At the r2SCAN meta-GGA level, a Zn-on-Pb substitution in pyrite-type PbO$_2$ (No. 205) (12.5% Zn substitution) shows a length of lattice vector a of 5.325 angstrom, an average distance from the dopant site to its 6 nearest neighbors of 2.107 angstrom and a change in average atomic volume of -2.341 %. At the r2SCAN meta-GGA level, a Ca-on-Mg substitution (next to 8 Pt and 4 Zn) in ordered Mg$_{0.75}$Zn$_{0.25}$Pt (No. 12) (substitution level 1/12) shows a length of lattice vector a of 5.885 angstrom, a unit cell dimension b of 5.876 angstrom, a length of lattice vector c of 7.697 angstrom, an average distance from the dopant site to its 12 nearest neighbors of 2.858 angstrom and a change in average atomic volume of 1.913 %. According to r2SCAN meta-GGA, a Si-on-Ga substitution in InGaB$_2$As$_4$ (No. 1) (substitution level 1/4) has a length of lattice vector a of 3.703 angstrom, a unit cell dimension b of 6.406 angstrom, a length of lattice vector c of 6.754 angstrom, an average distance from the dopant site to its 4 nearest neighbors of 2.428 angstrom and a change in average atomic volume of -0.253 %. According to r2SCAN meta-GGA, a Rh-on-Ru substitution in modified-fluorite RuO$_2$ (substitution level 1/8) has a length of lattice vector a of 4.838 angstrom, an average distance from the dopant site to its 6 nearest neighbors of 2.010 angstrom and a change in average atomic volume of -0.015 %. According to r2SCAN meta-GGA, a Rh-on-Ti substitution in C54 TiSi$_2$ (substitution level 1/12) has a length of lattice vector a of 4.750 angstrom, a unit cell dimension b of 8.220 angstrom, a length of lattice vector c of 8.515 angstrom, an average distance from the dopant site to its 10 nearest neighbors of 2.691 angstrom and a change in average atomic volume of -0.760 %. At the r2SCAN meta-GGA level, Ta$_2$RuSi$_2$ (No. 12) shows a length of lattice vector a of 8.567 angstrom, a unit cell dimension b of 8.567 angstrom and a length of lattice vector c of 4.073 angstrom. According to r2SCAN+rVV10, AsS$_2$ (No. 4) has a length of lattice vector a of 7.161 angstrom, a unit cell dimension b of 10.02 angstrom, a length of lattice vector c of 7.919 angstrom and a conventional unit cell angle β of 106.2 °. In the lab, AsS2 (P21) shows a = 7.916, b = 9.937, c = 7.118 Å (on the paper's own axes). According to DFT (PBEsol), a Ru-on-Mn substitution in Ba$_2$CaMnO$_6$ (No. 225) (substitution level 1/4) has a length of lattice vector a of 8.180 angstrom, an average distance from the dopant site to its 6 nearest neighbors of 1.865 angstrom and a change in average atomic volume of 1.651 %. At the r2SCAN meta-GGA level, a Mg-on-Al substitution in Ta$_3$AlC$_2$ (No. 194) (25% Mg substitution) shows a length of lattice vector a of 3.099 angstrom, a length of lattice vector c of 19.37 angstrom, an average distance from the dopant site to its 12 nearest neighbors of 3.082 angstrom and a change in average atomic volume of 1.643 %. According to DFT (PBEsol), a (010) film of TaW$_2$Mo (~11 Å thick, indexed on the ordered crystal's axes) has a length of lattice vector a of 3.173 angstrom, a unit cell dimension b of 8.972 angstrom, a ⟨d$_{NN}$⟩ of 2.704 angstrom and a thickness between the outermost atoms of 9.019 angstrom. At the r2SCAN+rVV10 level, CdSnSCl₂ (Cmcm, no. 63) shows a length of lattice vector a of 3.983 angstrom, a unit cell dimension b of 12.95 angstrom, a length of lattice vector c of 9.547 angstrom, a ρ$_{calc}$ of 4.506 g cm⁻³, a ⟨d$_{NN}$⟩ of 2.639 angstrom and an average interlayer spacing of 6.475 angstrom. When CdSnSCl2 (orthorhombic) is measured, the density is 4.491 g/cm³ (calculated from X-ray cell). According to DFT (PBEsol), a (010) film of ZrRuIn (thickness ≈ 12 Å, indexed as {001} in the underlying tetragonal cell) has a length of lattice vector a of 4.317 angstrom, a unit cell dimension b of 4.386 angstrom, a ⟨d$_{NN}$⟩ of 2.721 angstrom and a thickness between the outermost atoms of 9.449 angstrom.